First-principles data

Q: What does PET-MAD-S 1.6 (machine-learned potential) give for TiSi [Cmmm] (ε_[001] = -2.4%, uniaxial) (remark: without LO-TO splitting)?
A: The highest-frequency Γ mode without LO–TO splitting is 382 1/cm.

Task: estimate the PBE result for RuCoSn₂ [P2₁] ((010) plane strained biaxially by +1%).
Answer: maximum distance from Ru to its first-shell neighbors 3.208 angstrom and out-of-plane strain ε⊥ for the (010) orientation -0.877 %

Q: What does PBEsol+D3 give for an isolated sheet of As₂S₃ (uniaxially strained in-plane by +2%, normal to a shortest lattice vector)?
A: The energy relative to the unstrained structure is 1.986 meV atom⁻¹ and the uniaxial stress as force per unit width (positive for tension) is 0.722 N/m.

Q: What does MEAM (force field) give for PdNi [P-3m1] ((0001) plane strained biaxially by -3%)?
A: The V/N is 12.6 A^3/atom.

Q: What does r2SCAN give for RuPt₂NiSi₄ [Pm]?
A: The E_f is -0.65 eV atom⁻¹.

Task: estimate the PBEsol+U result for Mg2VO4 [Fd-3m] (spins ferromagnetic).
Answer: spin polarisation near the Fermi level 100 % and highest spin moment of any atom 1.181 μB

Task: estimate the PBE result for Co₂IrNiAs₂ [P-62m] ((0001)-plane biaxial strain: +2%, cell clamped out of plane).
Answer: N(E) within ~0.4 eV of EF 0.911 states/eV per atom, spin polarisation near the Fermi level -48.66 %, highest spin moment of any atom 0.609 μB, energy relative to the unstrained structure 12.98 meV atom⁻¹ and mean in-plane normal stress in the tension-positive convention 7.626 GPa

Task: estimate the PBEsol result for AgAlSe2 [Pm].
Answer: V/N 22.2 A^3/atom
Experiment gives AgAlSe2 (I-42d) a volume of 23.83 Å³/atom (diffraction).

Q: What does PBE+D3 give for InGa₃S₄ [P3m1]?
A: The calculated direct gap Eg,dir is 1.218 eV.

Task: estimate the PBE result for Pb2TiSnO6 [Fm-3m] (+2% uniaxial strain along [110], other dimensions held).
Answer: nearest-neighbor distance averaged over all atoms 2.145 angstrom, shortest Pb nearest-neighbour distance 2.743 angstrom and maximum distance from Pb to its first-shell neighbors 3.011 angstrom

Task: estimate the PET-OMAD-S (machine-learned potential) result for TaNb₃As₂P₂ [Cm].
Answer: E_f -0.90 eV atom⁻¹

Q: What does MACE-MPA-0 (machine-learned potential) give for Y8O8STe3 [P4/mmm] (remark: without LO-TO splitting)?
A: The highest-frequency Γ mode without LO–TO splitting is 532 1/cm.

Task: estimate the PBE result for TiCo2Al2 [I4/mmm] (remark: without LO-TO splitting).
Answer: highest-frequency Γ mode without LO–TO splitting 321 1/cm

Q: What does SevenNet-l3i5 (machine-learned potential) give for Sc₂GaAl₃N₆ [Cm] (ε_[001] = +1%, uniaxial)?
A: The energy relative to the unstrained structure is 0.709 meV atom⁻¹ and the applied uniaxial stress (σ > 0 for tension) is 1.885 GPa.

Q: What does RPBE give for rutile WO₂?
A: The N(E) within ~0.2 eV of EF is 0.270 states/eV per atom.

Task: estimate the PBE result for WZ GaAs ((10-10)-plane biaxial strain: +2%, cell clamped out of plane) (remark: without LO-TO splitting).
Answer: highest-frequency Γ mode without LO–TO splitting 247 1/cm
When GaAs (P63mc) is measured, the highest zone-centre phonon is 267 cm⁻¹ (nanostructure, Raman scattering at room temperature).

Task: estimate the PBE result for face-centered cubic Cu ((110)-plane biaxial strain: +3%, cell clamped out of plane).
Answer: nearest-neighbor distance averaged over all atoms 2.568 angstrom, shortest Cu nearest-neighbour distance 2.568 angstrom and maximum distance from Cu to its first-shell neighbors 2.645 angstrom

Task: estimate the PBEsol result for LiV₂O₄ [Fd-3m] (ε_[001] = -4.5%, uniaxial).
Answer: N(E) within ~0.4 eV of EF 0.648 states/eV per atom, spin polarisation near the Fermi level 61.41 %, highest spin moment of any atom 0.908 μB, energy relative to the unstrained structure 8.694 meV atom⁻¹ and applied uniaxial stress (σ > 0 for tension) -5.920 GPa

Q: What does PET-MAD-S 1.6 (machine-learned potential) give for InGa2AlSe6 [R3] (-0.8% biaxial strain in the (0001) plane)?
A: The V/N is 22.1 A^3/atom.

Task: estimate the SevenNet-0+D3(BJ) (machine-learned potential) result for Sc2InGaO6 [Cm].
Answer: E_f -2.65 eV atom⁻¹

Q: What does HSEsol give for cubic PbHfO₃ (relaxed from Pmmm)?
A: The calculated direct gap Eg,dir is 3.417 eV and the ΔE relative to Pm-3m is 0.00 meV atom⁻¹.
Experimentally, PbHfO3 (perovskite, Pbam) has a band gap of 3.4 eV (optical measurement).

Task: estimate the PBEsol result for Ce₂RuAlO₆ [P4/mmm] (under an applied pressure of 5 GPa).
Answer: ΔV/V0 -2.188 %

Task: estimate the PBE result for WAg [Cmmm].
Answer: V/N 16.8 A^3/atom

Q: What does PET-OMat-S (machine-learned potential) give for In₂NAs [R3m]?
A: The V/N is 22.3 A^3/atom.